First-principles data

r²SCAN+D3(BJ) predicts that C<sub>20</sub>H<sub>10</sub>N<sub>4</sub>S<sub>2</sub> in P-1 (pressure: 2 GPa) has a distance from H to its farthest first-shell neighbor of 1.081 Å and a volume change of -10.03 %.
GGA-PBEsol predicts that PdRhV<sub>6</sub> in Pm-3 has an E<sub>form</sub> of -0.25 eV per atom.
r²SCAN predicts that Al<sub>2</sub>CoPt<sub>2</sub> in Imm2 has an average volume per atom of 13.7 Å^3/atom.
r²SCAN predicts that Ag<sub>2</sub>GeHgS<sub>2</sub>Te<sub>2</sub> in Ama2 has an energy relative to the ordered Fmm2 structure of 6.653 meV per atom.
HSE gives IrRh4 in I4/m an average volume per atom of 13.6 Å^3/atom.
PET-OMat-S (machine-learned potential) gives Br<sub>2</sub>Cl<sub>4</sub>CsRbRu in I-4m2 an average volume per atom of 32.5 Å^3/atom.
optB86b-vdW predicts that CaNiSi3 in Cmmm (remark: doubtful: it includes the strain energy of another functional's geometry) has an E<sub>form</sub> of -0.51 eV per atom.
Experiment gives Ba2BiO6Ta (R-3) a band gap of 3.2 eV (film, 40 nm, optical absorption). DFT-LDA gives Ba<sub>2</sub>BiO<sub>6</sub>Ta in C2/m (uniaxial ε_[001] = +1.5%, ε<sub>⊥</sub> = 0) a calculated band gap E<sub>g</sub> of 2.35 eV.
r²SCAN+rVV10 predicts that P<sub>4</sub>Te<sub>3</sub> in R-3m has a density of states N(E) averaged over approximately E<sub>F</sub> ± 0.2 eV of 0.150 states/eV per atom.
HISS predicts that C<sub>17</sub>Fe<sub>5</sub>O<sub>16</sub>Pd in P-1 has a calculated band gap E<sub>g</sub> of 2.69 eV.
GGA-PBEsol predicts that AuAl8 in I4/mmm has an average volume per atom of 16.1 Å^3/atom.
GGA-PBEsol gives Al<sub>2</sub>BiIn<sub>8</sub>P<sub>8</sub>Sb in Pm (+2% (010) biaxial strain) an average volume per atom of 27.1 Å^3/atom.
HSE predicts that Au<sub>2</sub>GaPb<sub>2</sub> in Cmc2<sub>1</sub> has a density of states N(E) averaged over approximately E<sub>F</sub> ± 0.2 eV of 0.249 states/eV per atom.
HSE predicts that CaZn2O3 in Immm has a calculated E<sub>g</sub>^dir of 3.608 eV, a Hill shear modulus of 55.38 GPa, an aggregate Young's modulus Y (VRH) of 146.2 GPa, a Hill-averaged Poisson ratio of 0.320, a polycrystalline longitudinal sound velocity of 6.318 km/s and a v<sub>t</sub> (polycrystal) of 3.253 km/s.
PBEsol+D3 predicts that BS in P-3m1 has a Hill shear modulus of 43.73 GPa, an aggregate Young's modulus Y (VRH) of 106.5 GPa, a second-order elastic constant C<sub>11</sub> of 314.7 GPa, a second-order elastic constant C<sub>12</sub> of 38.93 GPa and a second-order elastic constant C<sub>13</sub> of 11.43 GPa.
r²SCAN gives Rb2CrCl2Br2 in I4/mmm an average volume per atom of 30.5 Å^3/atom.
HSE predicts that TaMoC2 in P-6m2 has an average volume per atom of 10.7 Å^3/atom.
r²SCAN predicts that AuBaGaZn<sub>2</sub> in I4mm has an average volume per atom of 22.2 Å^3/atom.
DFT-LDA gives Ag<sub>6</sub>AsPTe<sub>8</sub> in Pm (remark: doubtful: it includes the strain energy of another functional's geometry) an E<sub>form</sub> of 0.20 eV per atom.
GGA-PBEsol gives Cr<sub>2</sub>FeO<sub>8</sub>Sr in P-3m1 a second-order elastic constant C<sub>13</sub> of 46.77 GPa, a second-order elastic constant C<sub>33</sub> of 95.82 GPa, a second-order elastic constant C<sub>44</sub> of 27.76 GPa, a maximum site-projected spin moment of 3.419 μB, a Hill-averaged Poisson ratio of 0.335 and a polycrystalline longitudinal sound velocity of 5.506 km/s.
GGA-PBEsol predicts that Ba2CdSe2F2 in P-4m2 (+2.4% shear strain between [100] and [001]) has a photon energy at which the absorption coefficient reaches 10 μm⁻¹ of 3.077 eV, a reflectance at 589 nm of 20.63 %, a RI at 589 nm of 2.660, an optical extinction coefficient at a wavelength of 589 nm of 0.096, a RI at 193 nm of 1.611 and an optical extinction coefficient at a wavelength of 193 nm of 1.639.
PBEsol+SOC gives Re<sub>2</sub>U in Fd-3m (remark: doubtful) a calculated band gap E<sub>g</sub> of 0.00 eV.
As measured, GaTe (C2/m) at ambient pressure has a band gap of 1.64 eV (single crystal, 295 K, optical absorption). DFT-LDA predicts that rock-salt GaTe (pressure: 4 GPa) has a calculated band gap E<sub>g</sub> of 0.00 eV.
rSCAN predicts that AsGa<sub>3</sub>InSb<sub>3</sub> in P3m1 (in the InGa<sub>3</sub>PSb<sub>3</sub> lattice) has a calculated band gap E<sub>g</sub> of 0.00 eV.
v2-sregTM predicts that AgCu3 in C2/m (+2.4% biaxial strain in the (001) plane) has a density of states N(E) averaged over approximately E<sub>F</sub> ± 0.2 eV of 0.310 states/eV per atom and an average electron speed at the Fermi level of 9.870 10⁵ m/s.
GGA-PBEsol predicts that Ba2NiAg3Si2 in P3m1 (at 2 GPa) has a density of states N(E) averaged over approximately E<sub>F</sub> ± 0.2 eV of 0.437 states/eV per atom.
GGA-PBEsol gives Al<sub>2</sub>BaGa<sub>2</sub>O<sub>7</sub> in R32 an electron band mass of 0.46 m_e.
MACE-MPA-0 (machine-learned potential) gives Hf3Ta2TiN6 in P3m1 a second-order elastic constant C<sub>44</sub> of 139.2 GPa, a Hill-averaged Poisson ratio of 0.269, a polycrystalline longitudinal sound velocity of 6.281 km/s, a v<sub>t</sub> (polycrystal) of 3.531 km/s and an elastic-constant Debye temperature T<sub>D</sub> of 526.7 K.
r²SCAN predicts that AsSe<sub>4</sub>Tl<sub>3</sub>Zn in P1 (-1% (001) biaxial strain) has a ΔE vs. the undeformed cell of 1.110 meV per atom and a direction-averaged in-plane stress σ<sub>ip</sub> (positive for tension) of -0.565 GPa.
HSE gives iodide of Millon's base (Hg<sub>2</sub>IN) an electron band mass of 0.22 m_e.
r²SCAN predicts that Ta3W2Mo3 in Imm2 has a density of states N(E) averaged over approximately E<sub>F</sub> ± 0.2 eV of 0.518 states/eV per atom.
vdW-DF-C09 gives Br<sub>4</sub>CrLi<sub>2</sub> in C2/m (+1.6% (010) biaxial strain) a maximum site-projected spin moment of 3.708 μB.